DFT results

LiLuPdSn in No. 216 was studied in DFT-LDA, where its theoretical minimum direct band gap equals 1.042 eV. Mg3ZnO4 in No. 65 (at 4 GPa) was studied in PET-MAD-S 1.6 (machine-learned potential), where its directionally averaged lattice thermal conductivity κL at 300 K equals 21.44 W/mK and its isotopically pure lattice thermal conductivity κ_pure at 300 K, averaged over x, y and z equals 22.59 W/mK. Be5Sc in No. 191 was studied in r2SCAN meta-GGA, where its mean atomic volume equals 10 Å^3/atom. Ba2AuP in Fm-3m was studied in DFT-LDA (remark: without LO-TO splitting), where its top zone-centre optical mode equals 152 cm-1. Within DFT (PBEsol), Ba3SrH6Br2 in No. 8 is found to have a hole effective mass mh* harmonically averaged over directions of 0.329 m₀, a Voigt–Reuss–Hill shear modulus of 18.85 GPa, a Hill-averaged Young's modulus of 47.84 GPa, a maximum phonon frequency at Γ (simulation cell) of 979.6 cm-1, a mixing energy relative to Ba2H3Br and Sr2H3Br in the P-3m1 structure of 5.389 meV/atom and a Voigt-Reuss-Hill Poisson ratio ν_VRH of 0.269. ZrTi3Ge2 in I4mm was studied in optB88-vdW, where its E_form equals -0.6 eV atom⁻¹. MoSi5Sn6 in No. 156 was studied in r2SCAN meta-GGA, where its mean atomic volume equals 28 Å^3/atom. KNaLiAsS4 in No. 82 was studied in DFT-LDA, where its hole effective mass mh* harmonically averaged over directions equals 1.528 m₀, its Voigt–Reuss–Hill shear modulus equals 13.28 GPa, its Hill-averaged Young's modulus equals 34.84 GPa, its maximum phonon frequency at Γ (simulation cell) equals 418.5 cm-1, its mixing energy relative to KNa2AsS4 and KLi2AsS4 in the I-42m structure equals -12.37 meV/atom and its Voigt-Reuss-Hill Poisson ratio ν_VRH equals 0.311. Within DFT (PBEsol), HfZr3B4 in No. 8 is found to have a lowest zone-center optical phonon frequency (negative if imaginary) of 135.7 cm-1. Within HSE06 hybrid DFT, BaPbF4 in P4/mmm is found to have a theoretical VBM–CBM gap of 5.3 eV. Within SevenNet-l3i5 (machine-learned potential), Au3Ag2 in C2/m is found to have an E_form of 0.0 eV atom⁻¹. Ca4PAsI2 in P2/m was studied in r2SCAN meta-GGA, where its bulk modulus K equals 35 GPa. Within DFT (PBEsol), InGaB2Sb4 in No. 38 is found to have a Voigt–Reuss–Hill shear modulus of 32.95 GPa, a Hill-averaged Young's modulus of 84.69 GPa, a maximum phonon frequency at Γ (simulation cell) of 505.2 cm-1, a Voigt-Reuss-Hill Poisson ratio ν_VRH of 0.285, an empirical Vickers hardness estimate of 4.975 GPa and a polycrystalline P-wave velocity of 4.285 km/s. Within HSE06 hybrid DFT, Nb2VAu9 in P-3m1 (remark: doubtful) is found to have a mean atomic volume of 18 Å^3/atom. Within vdW-DF2, Ta3Nb3As3Sb2P in C2 (at 6 GPa) is found to have a lowest zone-center optical phonon frequency (negative if imaginary) of 76.26 cm-1. MnRuNiAl in No. 216 (+0.75% uniaxial strain along [001]) was studied in SevenNet-0 (machine-learned potential) (remark: without LO-TO splitting), where its top zone-centre optical mode equals 285 cm-1. LuTiGa in P4/nmm was studied in HSE06 hybrid DFT, where its electronic DOS in a window of about ±0.2 eV centered on the Fermi energy equals 0.654 states/eV per atom. Within HSE06 hybrid DFT, Al2InGaN4 in Amm2 is found to have a theoretical VBM–CBM gap of 2.9 eV. Pb2SnS3 in No. 59 was studied in HSE06 hybrid DFT, where its E_form equals -0.5 eV atom⁻¹. In the lab, Zn0.75Mg0.25S (alloy, P63mc) shows a band gap of 3.95 eV (film, 300 K, optical transmission). MgZn3S4 in No. 215 (-4.5% biaxial strain in the (001) plane, other dimensions held) was studied in M06-HF, where its theoretical minimum direct band gap equals 8.523 eV. PbSnSSe in No. 160 was studied in DFT (PBEsol), where its mean atomic volume equals 26 Å^3/atom. Within r2SCAN meta-GGA, FeMn3B2 in Fmm2 (-1% biaxial strain in the (001) plane) is found to have a lattice parameter along the a axis of 3.987 angstrom, a cell parameter along the b axis of 6.931 angstrom, a lattice parameter c of 7.307 angstrom, a density of 7.969 g/cc, an average distance from each atom to its closest neighbor of 2.094 angstrom and a shortest Mn–X distance (X in the first shell) of 2.123 angstrom. CaAuGaAl2 in No. 107 was studied in PET-OMat-S (machine-learned potential), where its bulk modulus K equals 73 GPa. Within r2SCAN meta-GGA, FrLi3S2 in No. 164 (+2% biaxial strain in the (10-10) plane) is found to have a lowest zone-center optical phonon frequency (negative if imaginary) of -49.81 cm-1, an average ε∞ of 2.736 and a direction-averaged n(0) of 1.654.